[GGA-PBEsol] tetragonal Ag2 Se4 Si1 Zn1 (I4̄2m, no. 121), on the lattice of Ag2ZnSiS4 (remark: without LO-TO splitting): ω_max(Γ) = 476 cm⁻¹
[GAM] hexagonal Cd1 Na1 P1 (P6₃/mmc, no. 194): enthalpy of formation = -0.1 eV atom⁻¹
[optPBE-vdW] tetragonal Al4 Cu1 Rh3 (P4/mmm, no. 123) (remark: without LO-TO splitting): ω_max(Γ) = 376 cm⁻¹
[HSE06 hybrid DFT] monoclinic Hf2 Ir6 Pt3 Zr1 (C2/m, no. 12): mean atomic volume = 15 Å3/atom
[r2SCAN meta-GGA] tetragonal Co4 Rh1 (I4/m, no. 87): average DOS within approximately ±0.4 eV of the Fermi level = 0.828 states/eV per atom, spin polarisation of the electronic states near the Fermi level = -64.54 %, maximum local spin moment = 2.017 Bohr magnetons
[vdW-DF-cx] hexagonal S4 W1 Zr1 (P6̄m2, no. 187): mean atomic volume = 19 Å3/atom
[HSE06 hybrid DFT] cubic Bi1 Mn4 Rh4 Sb3 (P4̄3m, no. 215): mean atomic volume = 20 Å3/atom
[GGA-PBEsol] rhombohedral C1 Ca1 N2 (R3̄m, no. 166) (remark: doubtful: two programs disagree under PBEsol): κ_l,avg (300 K) = 16.16 W/(m K), κ_L perpendicular to c at 300 K = 15.78 W/(m K), κ_L along the c axis at 300 K = 16.93 W/(m K), directionally averaged lattice thermal conductivity at 300 K without isotope scattering = 16.39 W/(m K)
[PET-OMAD-S (machine-learned potential)] tetragonal S8 Si1 Sn3 (P4̄, no. 81): polycrystalline transverse sound velocity = 1.885 km s⁻¹, θ_D^el = 209.9 K
[RS-DDH] C2N2 (Pbca): calculated lowest direct band-gap energy E_dir = 8.635 eV
[TASK] zircon-type LaVO₄: calculated energy band gap = 3.9 eV [experiment: LaVO4 (P21/c): optical gap = 3.4 eV (roughly, from a Tauc plot that assumes an indirect gap, at room temperature, by diffuse reflectance, on a polycrystal)]
[GGA-PBEsol] triclinic Al1 Cd1 In1 Se3 Te1 (P1, no. 1): enthalpy of formation = -0.6 eV atom⁻¹
[GGA-PBEsol] rhombohedral Al2 Mg3 Se6 (R3, no. 146): directionally averaged hole effective mass (harmonic mean) = 1.391 mₑ, VRH shear modulus G = 14.77 GPa, Young's modulus (Voigt–Reuss–Hill average) = 38.59 GPa, C11 = 49.48 GPa, C12 = 21.96 GPa, C13 = 22.90 GPa
[HSE06 hybrid DFT] monoclinic Cd1 Ge2 O4 Zn1 (Pm, no. 6): largest normal-mode wavenumber at the simulation cell's Brillouin-zone center = 670.0 cm⁻¹
[GGA-PBEsol] orthorhombic Cs1 P1 S1 Se2 (Immm, no. 71), +1.6% uniaxial strain along [100], other dimensions held: E_strained − E_unstrained = 0.662 meV atom⁻¹, tension-positive uniaxial stress = 0.404 GPa
[TPSSh] tetragonal Al8 N1 P7 (P4̄m2, no. 115), at 3 GPa: calculated energy band gap = 1.5 eV
[TM] trigonal Ba1 O8 Si2 Sr2 Zn1 (P3̄m1, no. 164), -0.75% biaxial strain in the (11-20) plane: E_strained − E_unstrained = 1.288 meV atom⁻¹, mean biaxial stress (tension positive) = -1.835 GPa
[GGA-PBEsol] monoclinic Se5 Sn6 Te1 (C2/m, no. 12): enthalpy of formation = -0.4 eV atom⁻¹
[r2SCAN meta-GGA] rhombohedral Ga1 In1 N2 (R3̄m, no. 166), +1.6% biaxial strain in the (10-10) plane, other dimensions held: calculated lowest direct band-gap energy E_dir = 0.929 eV [experiment: In0.5Ga0.5N (alloy, wurtzite, P63mc): band gap = 1.75 eV (film, 295 K, optical absorption)]
[GGA-PBEsol] tetragonal Al2 As1 Ga1 N2 (I4̄m2, no. 119): frequency of the lowest Γ-point optical mode (negative values denote imaginary frequencies) = 116.9 cm⁻¹, ab-plane electron-phonon resistivity at 300 K = 37.75 μΩ-cm, c-axis ρ_e-ph at 300 K = 494.2 μΩ-cm, λ_ep = 0.319, average distance an electron travels between collisions at 300 K = 8.210 nm
[MACE-MPA-0 (machine-learned potential)] tetragonal B1 Cu1 In1 Rh2 (P4/mmm, no. 123): frequency of the lowest Γ-point optical mode (negative values denote imaginary frequencies) = 76.19 cm⁻¹
[r²SCAN+SOC] TaNbN2 (Fmmm): mean atomic volume = 13 Å3/atom
[r2SCAN meta-GGA] tetragonal Be1 Te4 Zn3 (P4̄m2, no. 115), -1.2% biaxial strain in the (100) plane: ε_s = 10
[GGA-PBEsol] orthorhombic-I HfO2 (Pbca) (remark: without LO-TO splitting): ω_max(Γ) = 769 cm⁻¹ [experiment: HfO2 (monoclinic, P21/c): highest zone-centre phonon = 774 cm⁻¹ (highest Raman-active mode, Raman spectroscopy)]